Simulation summary

Compound & Symmetry & System & measured & Theory & Result \\
\hline
Al3InN4 & #47 & - & - & PBEsol & cell volume per atom 9.5 Å3/atom \\
GaS (gallium(II) sulfide) & #186 & applied [1-100]–[11-20] shear of +2.25% & unstrained GaS (P63/mmc): smallest direct gap = 2.79 eV (powder, diffuse reflectance) & LDA & computed direct band gap 1.306 eV \\